SrRuO3 (I4/mcm) by r2SCAN+SOC => electronic density of states near the Fermi level (within about 0.2 eV) 0.254 states/eV per atom, largest on-site spin moment 1.422 Bohr magnetons, largest orbital moment magnitude on any atom 0.031 Bohr magnetons [experiment: SrRuO3 (Pnma): ordered moment = 1.4 μB (for Ru, at a low temperature, by neutron diffraction, on a powder)]
K2SeS (P6_3mc) by PBEsol => electron band mass 0.51 m_e
Tl3OCl (C2/m) by LDA (remark: doubtful: it includes the strain energy of another functional's geometry) => heat of formation -0.8 eV/atom
InAu2Sb (Pm), -0.75% strain applied along the [010] axis by r2SCAN+SOC => average volume per atom 22 Å^3/atom
SrNiRuGe2 (I-4m2) by PBEsol => lowest zone-center optical phonon frequency (negative if imaginary) 133.1 cm^-1
K2Ba2BiSb (P-4m2), 1:1 superlattice by TASK (remark: doubtful) => directionally averaged hole effective mass (harmonic mean) 1.464 m_e
Sc2S (P-3m1) by r²SCAN (remark: without LO-TO splitting) => ω_max(Γ) 335 cm^-1
Sc2TiN3 (Immm), same cell size and shape as Sc2ZrN3 by PBEsol (remark: without LO-TO splitting) => ω_max(Γ) 526 cm^-1
NbTiN2 (Pmc2_1) by AM05 => average volume per atom 10 Å^3/atom
titanium(IV) nitride (Ti3N4) (C2/m) by LDA => G_VRH 149.1 GPa, VRH Young's modulus 370.5 GPa, VRH Poisson's ratio 0.242, vL (polycrystal) 9.733 km/s, transverse sound velocity vt of the polycrystalline aggregate 5.676 km/s
LiHfIrGe (F-43m) by LAK (remark: doubtful: it includes the strain energy of another functional's geometry) => heat of formation -0.8 eV/atom
Sn2GePb5 (P3m1) by PBEsol => bulk modulus B 35 GPa
In3BN3P (P3m1), -1% (11-20) biaxial strain by PBEsol (remark: without LO-TO splitting) => ω_max(Γ) 922 cm^-1
GaAl3N2As2 (P3m1) by HISS => average volume per atom 16 Å^3/atom
GaAl2As2Sb (Imm2), +2.4% biaxial strain in the (010) plane by r²SCAN => unit-cell parameter a 4.227 angstrom, cell parameter along the b axis 12.23 angstrom, c-axis lattice parameter 5.967 angstrom, ρ_calc 4.254 g/cm^3, ⟨dNN⟩ 2.509 angstrom, d_min(Al–first shell) 2.479 angstrom
In2Al5As5P2 (R3m) by PET-MAD-S 1.6 (machine-learned potential) => average volume per atom 24 Å^3/atom